Pb2O3 (space group P2_1/c)
functional: DFT-PBEsol
V/N: 15 Å3/atom
measured: volume = 15.28 Å³/atom (diffraction)

Ge (space group P43212)
functional: DFT-PBE
cell parameter a: 6.025 angstrom
length of lattice vector c: 7.124 angstrom
calculated density: 5.596 g cm⁻³
average distance from each atom to its closest neighbor: 2.521 angstrom
smallest separation between any germanium atom and another atom: 2.521 angstrom
measured: a = 5.93, c = 6.98 Å (γ, tP12, metastable, decompressed from β-Ge), density = 5880 kg/m³ (γ, tP12, metastable, decompressed from high pressure)

AlGa2InO6 (space group R3)
functional: DFT-PBE
E_f: -2.0 eV per atom

Sr2TiSnO6 (space group P4mm), +0.75% biaxial strain in the (001) plane
functional: DFT-PBE
calculated electronic band gap: 3.1 eV

zinc-blende SiGe (space group F-43m)
functional: DFT-PBE
shear modulus (VRH average): 55.32 GPa
VRH Young's modulus: 133.1 GPa
total-energy difference E − E_Pmc21: 9.24 meV/atom

Ta2TiVC4 (space group C2/m), +2% uniaxial strain along [010], other dimensions held
functional: DFT-PBEsol
average distance from each atom to its closest neighbor: 2.153 angstrom
distance from vanadium to the closest atom in its first coordination shell: 2.130 angstrom
distance from V to its farthest first-shell neighbor: 2.155 angstrom

tetragonal RuNb, at 20 GPa
functional: vdW-DF-C09
mean Fermi velocity ⟨vF⟩: 5.033 10⁵ m/s

zinc blende SnGe
functional: PW91
shear modulus (VRH average): 28.65 GPa
VRH Young's modulus: 70.59 GPa
elastic stiffness coefficient c11: 71.68 GPa
elastic stiffness coefficient c12: 29.95 GPa
elastic stiffness coefficient c44: 35.44 GPa